evGW0@r2SCAN gives HBr phase III [Cmc21] a calculated Eg of 8.45 eV.
HSE06 predicts that trigonal CoBi2O6 [P-31m, No. 162] (+2.4% [0001] uniaxial strain, lateral dimensions fixed) (remark: doubtful) has a calculated Eg of 1.13 eV.
optB86b-vdW gives ScGa2 [Cmcm] a calculated Eg of 0.00 eV.
In experiments on Sc2Se3 (Fddd), the band gap is 2.13 eV. vdW-DF3-opt2 gives Sc2Se3 [Pnma] a calculated Eg of 0.00 eV.
HSE06 predicts that orthorhombic SrAuGa2Sn [Imm2, No. 44] has a calculated Eg of 0.00 eV.
HSE06 gives MgHgSi2Sb4 [I-4] a calculated Eg of 0.77 eV.
HSE06 predicts that BeAu2GeO4 [I-4] (remark: doubtful) has a calculated Eg of 0.49 eV.
Experiment gives unstrained CdSe (hexagonal, P63mc) a band gap of 1.8 eV. B1WC gives wurtzite CdSe (biaxially strained by -1% in the (10-10) plane) a calculated Eg of 1.45 eV.
LDA gives rhombohedral In2PbCl6 [R3, No. 146] a calculated Eg of 2.45 eV.
LDA gives triclinic ordered InI0.5Br0.5 [P-1, No. 2] a calculated Eg of 0.00 eV.
When unstrained LaRhP (I41md) is measured, the band gap is 0 eV (a metal, no gap). HSE06 gives tetragonal LaRhP [I4_1md, No. 109] (-2.4% [110] uniaxial strain, lateral dimensions fixed) a calculated Eg of 0.00 eV.
In experiments on ZnO (P63mc), the band gap is 3.2 eV (300 K). DD-PBE0 predicts that ZnO [R3m] has a calculated Eg of 2.39 eV.
RS-DDH gives trigonal CaBi2O6 [P-31m, No. 162] (constrained to the SrBi2O6 lattice) a calculated Eg of 2.95 eV.
In the lab, unstrained Ti (P63/mmc) shows a band gap of 0 eV (a metal, no gap). HSE06 gives α-Ti (+1% [11-20] uniaxial strain, lateral dimensions fixed) a calculated Eg of 0.00 eV.
In the lab, In0.5Ga0.5N (alloy, wurtzite, P63mc) shows a band gap of 1.75 eV (film, 295 K, optical absorption). r2SCAN predicts that rhombohedral ordered In0.5Ga0.5N [R-3m, No. 166] (biaxially strained by +1.6% in the (10-10) plane) has a calculated Eg of 0.96 eV.
r2SCAN+SOC predicts that ZrVW [Imma] has a calculated Eg of 0.00 eV.
HSE06 gives trigonal Rb2TiCl6 [P-3m1, No. 164] a calculated Eg of 3.44 eV.
DD-RSH-CAM gives Rb2PtTe2 [Immm] a calculated Eg of 2.01 eV.
When SnO2 (rutile, P42/mnm) at ambient pressure is measured, the band gap is 3.8 eV (powder, UV-vis-NIR diffuse reflectance). HSE06@PBE predicts that rutile SnO2 (P = 10 GPa) has a calculated Eg of 3.28 eV.
DSH gives rhombohedral HfSi5C6 [R3, No. 146] (biaxially strained by -3% in the (0001) plane) a calculated Eg of 2.49 eV.
r2SCANh gives rhombohedral MgCdSeTe [R3m, No. 160] (P = 3 GPa) a calculated Eg of 2.13 eV.
HSE06 gives rhombohedral RbK2ScCl6 [R-3, No. 148] ([11-20] axis strained uniaxially by +0.5%) a calculated Eg of 5.85 eV.
PBE0+SOC gives trigonal InCdGaF6 [P312, No. 149] (biaxially strained by +2.4% in the (0001) plane) a calculated Eg of 4.27 eV.
N12-SX gives rhombohedral MgHfO3 [R-3, No. 148] (constrained to the CdHfO3 lattice) a calculated Eg of 6.43 eV.
Experimentally, unstrained BaO (rocksalt, Fm-3m) has a band gap of 4.0 eV. r2SCAN predicts that NiAs-type BaO [P6_3/mmc, No. 194] (biaxially strained by -1% in the (11-20) plane) has a calculated Eg of 2.89 eV.
HSE06 predicts that LaIr2In2 [I4/mmm] has a calculated Eg of 0.00 eV.
N12-SX predicts that trigonal NbMoSeTe3 [P3m1, No. 156] (biaxially strained by -1.5% in the (0001) plane) has a calculated Eg of 0.00 eV.
PBEsol predicts that NbTi [Cmmm] (on the lattice of NbAl) has a calculated Eg of 0.00 eV.
r2SCAN-L predicts that monoclinic BaAg2HfSe2S2 [C2, No. 5] has a calculated Eg of 1.18 eV.
WC gives NbZn2 [Immm] (on the lattice of NbPd2) a calculated Eg of 0.00 eV.
HSE06 predicts that tetragonal LaY2AlN [P4/mmm, No. 123] has a calculated Eg of 0.00 eV.
Measurements on HgS (red HgS, P3121) find a band gap of 2.1 eV. MS-PBEl predicts that orthorhombic HgS [Pmmn, No. 59] (remark: doubtful: so small a gap may close between the k-points) has a calculated Eg of 0.07 eV.